Computed values

corundum-type In2O3 (R-3c), neutral In vacancy, 30-atom cell by PBEsol -> total magnetic moment per cell 2.999 Bohr magnetons, largest on-site spin moment 0.486 Bohr magnetons
CsI, (001) film, about 12 Å thick by HSE06@PBE -> calculated electronic band gap 4.78 eV
monoclinic BiSb3Te6 (Pm, #6), freestanding sheet, 2L by PBE+D3(BJ) -> cleavage energy Ecl 0.45 J/m2
monoclinic Pt2S2SeTe (Cm, #8), (010)-oriented surface, film thickness 3.8 Å by PBE (remark: doubtful: it includes the strain energy of another functional's geometry) -> specific surface energy 0.66 J/m2
Sn2GeSi (P3m1), In substituting for Sn (next to 4 Ge), 1 in 16 by PBE -> near-Fermi-level density of states (DOS, window half-width ≈ 0.4 eV) 0.147 states/eV per atom
vacancy-ordered double perovskite cesium hexaiodoplatinate(IV) by CHGNet 0.3.0 (machine-learned potential) -> cell volume per atom 44.9 Å³ per atom [measured: volume = 38.59 Å³/atom (diffraction)]
FeNiI4, Te(I) defect (next to 3 Ni) in a sheet, 6.25% Te-doped by PBE -> total magnetic moment per cell 21.04 Bohr magnetons, largest on-site spin moment 3.166 Bohr magnetons
orthorhombic ZrTa2C3 (Pmmn, #59), C(i) (q = 0) defect, 24-atom cell, chemical potentials of the pure elements by PET-OMat-S (machine-learned potential) -> defect formation energy 4.54 eV
monoclinic NbW2CN2 (C2, #5), W(Nb) (q = 0) defect, 24-atom cell, chemical potentials of the pure elements by PBEsol -> defect formation energy 1.81 eV
TiSi3C4 (R3m), neutral Cu interstitial, 32-atom cell, from the pure elements by PBEsol -> defect formation energy 2.73 eV
monoclinic SiGeN2O (P21, #4), (100)-oriented surface, film thickness 9.5 Å by r2SCAN -> conduction band minimum below the vacuum level 3.48 eV
orthorhombic disilicon dinitride oxide (Si2N2O) (Cmc21, #36), (110)-oriented surface, film thickness 18.8 Å by PBE -> conduction band minimum below the vacuum level 2.85 eV
B2NP (P3m1) by GFN1-xTB (tight binding) -> cell volume per atom 9.0 Å³ per atom
rhombohedral Bi (R-3m), Sb substituting for Bi, 12.5% Sb by r2SCAN -> cell parameter a 4.507 Å, avg. dopant–NN distance (6 neighbors) 3.342 Å, ΔV_atom/V_atom -1.100 %
cubic CsKS (F-43m, #216), (110)-oriented surface, film thickness 10.9 Å by HSE06@PBE -> calculated min. direct gap 2.718 eV
Cs3RbPt2Cl12 (P-4m2) by r2SCAN (remark: doubtful) -> me* 0.88 m_0
TaPO5, slab cut parallel to the (100) plane, ~10 Å thick, indexed on the ordered crystal's axes by PBE -> IP 7.31 eV
Mg4AsBrCl4 (Amm2) by PBEsol -> me* 0.29 m_0
hexagonal tungsten dinitride (WN2) (P63/mmc, #194), (11-20)-oriented surface, film thickness 7.3 Å by PBE -> work function φ 3.87 eV
cubic CsRbSnCl6 (F-43m, #216) by PBE -> G_Hill 4.68 GPa, polycrystalline Young's modulus (Hill) 11.97 GPa, highest zone-center phonon frequency of the computed cell 275.0 cm-1, Hill-averaged Poisson ratio 0.278, longitudinal acoustic velocity (polycrystalline average) 2.234 km s⁻¹, vt (polycrystal) 1.240 km s⁻¹
monoclinic Ga5AlP6 (Pm, #6), v(Ga) (q = 0) defect (site 4 of 5), supercell of 24 atoms by PBE (remark: doubtful) -> total magnetic moment per cell 0.110 Bohr magnetons, largest on-site spin moment 0.023 Bohr magnetons
monoclinic InAlPAs (Pm, #6), (010)-oriented surface, film thickness 6.1 Å by PBE -> conduction band minimum below the vacuum level 4.74 eV
rhombohedral Sn3GeSe4 (R3m, #160) by PBEsol -> cell volume per atom 25.6 Å³ per atom
orthorhombic WCu (Cmme, #67), (110)-oriented surface, film thickness 10.2 Å by LDA -> work function φ 4.70 eV
triclinic HfTiZr2O8 (P1, #1) by LDA -> cell volume per atom 10.8 Å³ per atom
trigonal HfNbN2 (P3m1, #156), v(Nb) (q = 0) defect, supercell of 36 atoms by PBE -> near-Fermi-level density of states (DOS, window half-width ≈ 0.4 eV) 0.353 states/eV per atom
copper (Cu) by PBE -> near-Fermi-level density of states (DOS, window half-width ≈ 0.4 eV) 0.271 states/eV per atom
ZrN (P63/mmc), neutral O interstitial, 36-atom cell by PBEsol -> near-Fermi-level density of states (DOS, window half-width ≈ 0.4 eV) 0.268 states/eV per atom
CaMgZn2Sn2Se8 (C2) by rSCAN (remark: doubtful: it includes the strain energy of another functional's geometry) -> excess enthalpy over a mechanical mixture of Aem2 MgZnSnSe4 and Aem2 CaZnSnSe4 19.09 meV atom⁻¹
orthorhombic Ta2NbSi6 (C222, #21) by PBEsol -> calculated electronic band gap 0.00 eV
In3Al2AsSb4 (R3m) by PET-OMat-S (machine-learned potential) -> K0 42 GPa
cubic LaIn3 (Pm-3m, #221), (111)-oriented surface, film thickness 10.9 Å by PBEsol+D3(BJ) -> work function φ 3.57 eV